{"formula": "Zr2Au4Cd3", "sg": "P-3m1", "xc": "HSE06 hybrid DFT", "volume [Å³ per atom]": 19.4}
{"formula": "Co₆FeNi", "sg": "Cmmm", "xc": "r2SCAN meta-GGA", "calculated band gap [eV]": 0.00}
{"formula": "Pt2Fe5Pd", "sg": "Imm2", "xc": "HSE06 hybrid DFT", "calculated band gap [eV]": 0.00}
{"formula": "ordered Hf₀.₂₅Ti₀.₂₅Zr₀.₅TaGe", "sg": "P4mm", "case": "+2% axial strain in the [100] direction", "xc": "HSEsol", "calculated band gap [eV]": 0.00}
{"formula": "Be₄CdSe₂Te₃", "sg": "R3m", "xc": "HSE06 hybrid DFT", "remark": "doubtful: it includes the strain energy of another functional's geometry", "formation energy [eV per atom]": -0.59}
{"formula": "Rb3RhO4", "sg": "I4/mmm", "case": "-1% uniaxial strain along [100]", "xc": "HSE06 hybrid DFT", "net magnetic moment [μB per atom]": 0.25}
{"formula": "body-centered cubic Mo", "case": "-2.4% axial strain in the [001] direction", "xc": "DFT (PBEsol)", "volume [Å³ per atom]": 15.1, "experimental value": "unstrained Mo (Im-3m): volume = 15.59 Å³/atom (diffraction)"}
{"formula": "Ta7Ge", "sg": "Pm-3", "xc": "MS-PBEl", "formation energy [eV per atom]": -0.12}